r²SCAN+rVV10 predicts that monoclinic KAgO2 [#12] has a ρ of 4.78 g/cc, a formation energy with respect to competing phases of 11 meV/atom and a cohesion energy of 3.26 eV per atom. DFT-r2SCAN predicts that tetragonal Li2MnOS [#139] has an E_form of -1.65 eV per atom. r²SCANh gives orthorhombic La3AlO6 [#36] a magnetization M of 0.00 μ_B/atom. the Bethe-Salpeter equation (on r²SCAN's bands) gives tetragonal KLuTa2O7 [#119] a lowest singlet exciton binding energy from the Bethe–Salpeter equation of 0.435 eV and an energy of the first bright exciton relative to the lowest singlet exciton of 0.000 meV. DFT-r2SCAN gives orthorhombic YPt2Al [#62] a volume per atom of 18.5 Å^3/atom. r²SCAN+U gives triclinic FeS2O6F2 [#2] (remark: the magnetic order is undecided) a largest atom-resolved magnetic moment of 3.51 Bohr magnetons, a magnetization of 0.00 T and an energy gain of the FM state over the most stable alternative spin configuration of 0.0 meV per magnetic atom. DFT-HSE06 predicts that rutile germanium dioxide [#136] has a computed band gap of 3.82 eV. Experiment gives GeO2 (P42/mnm) a band gap of 4.68 eV (rutile, 10 K, optical absorption). DFT-r2SCAN predicts that monoclinic Na2La2O2Br5 [#12] has a computed band gap of 2.68 eV. DFT-PBEsol predicts that orthorhombic ScPtGe [#62] has a PBEsol (∂P/∂T)_V at 300 K of 3.72 MPa/K. r²SCAN+rVV10 predicts that triclinic As3O4F [#1] has a magnetization M of 0.00 μ_B/atom. DFT-HSE06 predicts that triclinic MgMo3S4 [#2] has a computed minimum direct band gap of 2.01 eV. DFT-r2SCAN gives hexagonal Na2LiPd3 [#194] a shear modulus μ of 30 GPa and a Young's modulus E of 79 GPa. r²SCANh gives triclinic ScCrF5 [#2] an E_form of -3.68 eV per atom. DFT-r2SCAN gives ZrTi2BeN [Cmcm] a computed band gap of 0.00 eV. r²SCAN+U gives orthorhombic AlCrF5 [#65] a computed band gap of 3.35 eV. DFT-r2SCAN gives tetragonal CuHg2GaTe4 [#121] a magnetization M of 0.00 μ_B/atom. DFT-r2SCAN predicts that rhombohedral CrRu3Si3Te [#146] has a B0 of 104 GPa. DFT-PBE gives monoclinic LiZnH2(BH4) [#9] an E_form of -0.13 eV per atom. r²SCAN+rVV10 gives hexagonal TlYZr2S6 [#193] a volume per atom of 27.9 Å^3/atom. DFT-r2SCAN predicts that tetragonal K3Ta2Mo2O12 [#99] has an E_form of -2.54 eV per atom. DFT-PBE gives monoclinic B7O9F3 [#5] an E_form of -2.47 eV per atom. DFT-r2SCAN gives Hf2OsB2 [P4/mbm] a shear modulus μ of 187 GPa and a Young's modulus E of 450 GPa. r²SCAN+rVV10 gives tetragonal Cs2CdMn2S4 [#134] an E_form of -1.17 eV per atom. DFT-r2SCAN gives olivine-type cobalt(III) phosphate an E_form of -1.88 eV per atom. r²SCAN+U predicts that NiFeO(AsO4) [C2/c] has an energy gain of the FM state over the most stable alternative spin configuration of -58 meV per magnetic atom. PBEsol+DMFT at 600 K with no U on the anions and a fixed double counting, paramagnetic gives Cs2Co2O5 [R-3m] (double counting: fixed, kelvin: 600) a DMFT bandgap Eg in the PM phase of 0.0 eV, a mass enhancement m*/m from DFT+DMFT of 1.8, a coefficient of the T-linear electronic heat capacity per formula unit in DMFT of 54.8 mJ/(mol K²), a max. long-lived local moment mz (DMFT, PM phase) of 1.0 Bohr magnetons and a largest instantaneous local magnetic moment along one axis from DMFT of 1.90 Bohr magnetons. DFT-r2SCAN predicts that KCu2Mo2Cl9 [P-6] has a magnetization M of 0.00 μ_B/atom. DFT-PBE gives tetragonal RbWF6 (rubidium hexafluorotungstate(V)) [#132] a magnetization M of 0.00 μ_B/atom. DFT-PBE gives cubic Ir3In8 [#221] a magnetization M of 0.00 μ_B/atom. DFT-HSE06 predicts that cubic FrBiF6 [#225] has a computed band gap of 5.43 eV. DFT-r2SCAN predicts that monoclinic Li2CoCrS4 [#12] has a ρ of 3.50 g/cc, a formation energy with respect to competing phases of 22 meV/atom and a cohesion energy of 3.97 eV per atom. DFT-r2SCAN gives orthorhombic Cs4Rb2Np2O9 [#65] a volume per atom of 22.2 Å^3/atom.